{"compound": "InSn3Se4", "space_group": "P4/mmm", "method": "r2SCAN+rVV10", "average interband dielectric loss factor ε″ over the 800–2500 nm band": 23}
{"compound": "AlZn₂Hf", "space_group": "P4/mmm", "method": "r²SCAN", "average interband dielectric loss factor ε″ over the 800–2500 nm band": 19}
{"compound": "AlMgY₂", "space_group": "Fm3̄m", "method": "r²SCAN", "orbital-resolved DOS at E_F for Y 4d (eV⁻¹ per Y atom)": 0.91, "orbital-resolved DOS at E_F for Al 3p (eV⁻¹ per Al atom)": 0.059}
{"compound": "Al₉Pd₂Sr₃", "space_group": "Immm", "method": "r²SCAN", "heat of formation [eV atom⁻¹]": -0.44}
{"compound": "Zn₇Au₂Ag₂", "space_group": "C2/m", "method": "r²SCAN", "C11 [GPa]": 155, "C12 [GPa]": 103, "C13 [GPa]": 85.4, "C22 [GPa]": 123, "C23 [GPa]": 112, "C33 [GPa]": 147}
{"compound": "monoclinic CsSnCl3", "space_group": "P21/c", "method": "r2SCAN+rVV10", "cell volume per atom [Å³ per atom]": 33.1, "measured": "volume 34.30 Å³/atom (diffraction)"}
{"compound": "BaAg2SiSe2S2", "space_group": "Fmm2", "method": "r2SCAN+rVV10", "electron effective mass along b [m_e]": 0.19, "effective electron mass in the a direction [m_e]": 0.20, "electron mass parallel to the c-axis [m_e]": 0.31}
{"compound": "PdNiSc₂", "space_group": "P4/mmm", "method": "r²SCAN", "lightness in the CIE L*a*b* color space": 69, "a* (CIELAB colour)": 1, "CIELAB b*": 8, "CIE 1976 a,b chroma": 8}
{"compound": "AlMg₂La₃", "space_group": "P4/mmm", "method": "r²SCAN", "lanthanum 5d occupation number per atom": 2.6, "lanthanum 5d band centre (filled states only, Fermi level at zero) [eV]": -1.32, "lanthanum 4f occupation number per atom": 0.1, "lanthanum 4f band centre (filled states only, Fermi level at zero) [eV]": -0.78, "aluminum 3p occupation number per atom": 2.0, "aluminum 3p band centre (filled states only, Fermi level at zero) [eV]": -1.50}
{"compound": "Sn2O3", "space_group": "C2/m", "method": "r2SCAN+rVV10", "bulk modulus B [GPa]": 39}
{"compound": "Ga₄As₃P", "space_group": "P4̄3m", "method": "r²SCAN", "occupied As 4p band center relative to the valence band maximum [eV]": -3.00, "phosphorus 3p occupation number per atom": 3.7, "occupied P 3p band center relative to the valence band maximum [eV]": -3.34}
{"compound": "Ga₇Fe₅Y", "space_group": "Imm2", "method": "r²SCAN", "cell volume per atom [Å³ per atom]": 14.6}